DFT results

r2SCAN gives tetragonal LaBi2O4Cl [No. 123] (+0.75% shear strain between [110] and [001]) a lowest q = 0 optical phonon frequency ν_opt (minus sign if imaginary) of 51.73 cm-1.
PBE+D3(BJ) predicts that trigonal ReMoS4 [No. 164] (on the lattice of TaMoS4) has a density of states N(E) averaged over approximately EF ± 0.4 eV of 0.496 states/eV per atom.
PBE predicts that tetragonal Zr2GeSiO8 [No. 82] (-1% biaxial strain in the (100) plane) has a computed bandgap of 3.97 eV.
PBEsol predicts that Mg2HfZrO6 [Fm-3m] has a computed direct gap Eg,dir of 0.779 eV.
PBEsol predicts that tetragonal Hf2ZrNbO8 [No. 115] (-0.5% biaxial strain in the (110) plane) has an a-axis lattice constant of 3.552 angstrom, a c lattice constant of 10.14 angstrom, a crystal density of 8.687 g/cc, an average nearest-neighbour interatomic distance of 2.058 angstrom, a min. O–1NN distance of 2.040 angstrom and a longest O–neighbour distance in the first coordination sphere of 2.589 angstrom.
PBE predicts that a sheet of Pt3CdSe4 has an average nearest-neighbour interatomic distance of 2.486 angstrom, a distance between the outermost atomic planes of 1.811 angstrom, an a-axis lattice constant of 6.877 angstrom and a Cd-site bond length averaged over the 4 nearest neighbours of 2.742 angstrom.
MACE-MPA-0 (machine-learned potential) predicts that hexagonal ZrWN2 [No. 174] (-1% biaxial strain in the (10-10) plane) has a strain energy per atom of -2.801 meV per atom and a direction-averaged in-plane stress σip (positive for tension) of 0.042 GPa.
PBE gives hexagonal CaCuP [No. 194] (+1.5% biaxial strain in the (0001) plane, other dimensions held) a density of states N(E) averaged over approximately EF ± 0.2 eV of 0.059 states/eV per atom.
PBEsol gives trigonal ScTaInC [No. 156] (P3m1 order with 33% unlike pairs) a ΔHf of -0.61 eV atom⁻¹.
EAM (force field) predicts that trigonal WTaAl10 [No. 149] has an elastic tensor component C44 of 13.80 GPa.
r2SCAN gives triclinic La4LuSc3O12 [No. 2] an a-axis lattice constant of 5.716 angstrom, a lattice constant b of 5.866 angstrom, a c lattice constant of 8.183 angstrom, a crystal density of 6.400 g/cc, an average nearest-neighbour interatomic distance of 2.167 angstrom and a min. Sc–1NN distance of 2.095 angstrom.
PBEsol predicts that trigonal PbGe7 [No. 156] has a ΔHf of 0.12 eV atom⁻¹.
MACE-MPA-0 (machine-learned potential) gives YGa4BN6 [P3m1] a lowest q = 0 optical phonon frequency ν_opt (minus sign if imaginary) of -81.97 cm-1.
SevenNet-l3i5 (machine-learned potential) predicts that HfZrN2 [P4/mmm] (-1% uniaxial strain along [110]) has an average volume per atom of 11.9 Å³ per atom.
PBEsol gives Ga3As2P [P3m1] (on the lattice of In3As2P) (remark: doubtful) an elastic tensor component C44 of 28.91 GPa, a ν_VRH of 0.006, a vL (polycrystal) of 3.907 km/s, an aggregate shear-wave velocity VS of 2.754 km/s and an elastic-constant Debye temperature TD of 295.4 K.
BLYP predicts that wurtzite indium(III) antimonide has an incompressibility of 29 GPa. Measurements on InSb (F-43m) find a bulk modulus of 46.9 GPa (298 K, from single-crystal elastic constants).
PBEsol predicts that trigonal Ta2Nb4C3 [No. 164] (+0.75% uniaxial strain along [1-100]) (remark: doubtful) has a density of states N(E) averaged over approximately EF ± 0.2 eV of 0.350 states/eV per atom.
LDA predicts that hexagonal VMo2CrN4 [No. 187] has an average volume per atom of 8.8 Å³ per atom.
r2SCAN predicts that WMoO6 [P4/nmm] (+0.5% biaxial strain in the (001) plane) has a strain energy per atom of 0.902 meV per atom and a direction-averaged in-plane stress σip (positive for tension) of 2.208 GPa.
MACE-MPA-0 (machine-learned potential) gives Mn2FeCo [P4/mmm] (+1% uniaxial strain along [001]) an average volume per atom of 11.7 Å³ per atom.
LAK predicts that monoclinic HfTi2NiSi4 [No. 6] (-3% biaxial strain in the (010) plane) has a density of states N(E) averaged over approximately EF ± 0.2 eV of 0.450 states/eV per atom.
PBEsol gives hexagonal SmCuSn [No. 186] a computed bandgap of 0.00 eV.
SevenNet-0+D3(BJ) (machine-learned potential) gives monoclinic TiSi3O8 [No. 12] an average volume per atom of 8.5 Å³ per atom.
HSE06@PBE gives 6H-SiC [P63mc] (+2% biaxial strain in the (0001) plane, other dimensions held) a computed direct gap Eg,dir of 4.144 eV. In the lab, unstrained SiC (3C, F-43m) shows a smallest direct gap of 6.0 eV (298 K).
PW91 gives CoCuAl [F-43m] (+0.5% biaxial strain in the (111) plane) a density of states N(E) averaged over approximately EF ± 0.2 eV of 1.099 states/eV per atom, an average vF of 2.486 10⁵ m/s, a spin polarization near EF of -50.11 % and a highest spin magnetic moment among all atomic sites of 0.889 Bohr magnetons.
SCAN gives monoclinic PbGeSiO6 [No. 3] an average volume per atom of 17.6 Å³ per atom.
r2SCAN predicts that monoclinic Cu2CdSnO4 [No. 12] (-1.5% biaxial strain in the (001) plane) has a computed direct gap Eg,dir of 0.820 eV.
LDA gives hexagonal CuIn2GeO6 [No. 187] a highest spin magnetic moment among all atomic sites of 0.592 Bohr magnetons.
PBEsol predicts that natrite (soda ash) has an average volume per atom of 11.4 Å³ per atom. When it is measured, the volume is 11.52 Å³/atom (diffraction).
PBE+U gives orthorhombic Ag2Co2Si2O7 [No. 40] a ΔHf of -1.95 eV atom⁻¹.
HSE06@PBE predicts that trigonal WMoS4 [No. 164] has a computed direct gap Eg,dir of 2.197 eV. When Mo0.5W0.5S2 (alloy, P63/mmc) is measured, the smallest direct gap is 1.86 eV (300 K, A exciton transition energy, exciton binding not added).
MS2 predicts that MnBr2 [C2/m] (+0.8% biaxial strain in the (001) plane) (remark: doubtful) has a directionally averaged hole effective mass (harmonic mean) of 1.442 m_0.